First-principles data

Experimentally, C2H2O4 (P21/c) at ambient pressure has a volume of 9.65 Å³/atom (192 K, diffraction). Calculations on C2H2O4 (P2_1/c) (at 3 GPa) with MACE-MPA-0+D3(BJ) (machine-learned potential) (remark: doubtful: it relaxed to a cell whose proportions differ from the given one's by over 8%) yield a V/N of 9 Å³ per atom.
Calculations on Au5Pt (P4/mmm) with EAM (force field) yield a V/N of 17 Å³ per atom.
Calculations on HfZrTiTe6 (P3m1) with DFT-LDA yield a density of electronic states g(E) within roughly 0.2 eV on either side of the Fermi level of 0.417 states/eV per atom.
With MACE-MPA-0 (machine-learned potential), we obtain for Mg6Hf2ZrIn3 (C2/m) a V/N of 22 Å³ per atom.
Calculations on WRu3N4 (P3m1) with DFT (PBEsol) yield a softest optical mode frequency at q = 0 (negative if unstable) of 52.18 cm-1, a c-axis electron-phonon resistivity at 300 K of 128.8 μΩ·cm and an electron-phonon coupling constant λ of 0.975.
Calculations on HfTi2N2 (Immm) with r2SCAN meta-GGA (remark: without LO-TO splitting) yield a top zone-centre optical mode of 603 cm-1.
Experiment gives CaF2 (Fm-3m) a band gap of 12.0 eV. Calculations on PbCl2-type CaF2 with sX-LDA yield a computed energy band gap of 10.0 eV.
With HSE06 hybrid DFT, we obtain for WSe4 (P4/mcc) a V/N of 22 Å³ per atom.
With r2SCAN meta-GGA, we obtain for Ti3Hf (Amm2) a density of 7.179 g/cc, an average nearest-neighbor distance ⟨dNN⟩ of 2.895 Å, a cell parameter a of 9.444 Å, a b of 3.018 Å, a c of 5.228 Å and a mean distance between the hafnium site and the 14 closest atoms of 3.194 Å.
Calculations on Ga5AsSb4 (Cm) (on the lattice of In5AsSb4) with r2SCAN meta-GGA (remark: without LO-TO splitting) yield a top zone-centre optical mode of 184 cm-1.
With evGW0@r2SCAN, we obtain for Zr2TiHfO8 (C222) (on the lattice of Zr2TiGeO8) a computed Eg^dir of 5.591 eV.
Calculations on Pt9CdIn2 (P-3m1) with DFT (PBEsol) (remark: without LO-TO splitting) yield a top zone-centre optical mode of 189 cm-1.
Measurements on unstrained HfN (Fm-3m) find a band gap of 0 eV (a metal, no gap). With HISS+SOC, we obtain for rock-salt HfN (Fm-3m) (-1.2% uniaxial strain along [111]) a computed energy band gap of 0.0 eV.
Calculations on MgZn2O3 (I-4m2) (+1% biaxial strain in the (001) plane) with r2SCAN meta-GGA yield a cell parameter a of 3.269 Å, a c of 13.34 Å, a density of 4.730 g/cc, an average nearest-neighbor distance ⟨dNN⟩ of 1.973 Å, a d_min(O–first shell) of 1.965 Å and a longest O bond length in the first coordination shell of 1.984 Å.
Measurements on BaSnO3 (cubic perovskite, Pm-3m) find a static permittivity of 18. With DFT (PBEsol), we obtain for BaSnO3 (Cmcm) an ε(0) of 27.
With r2SCAN+SOC, we obtain for LaRh2In3 (P6/mmm) a V/N of 22 Å³ per atom.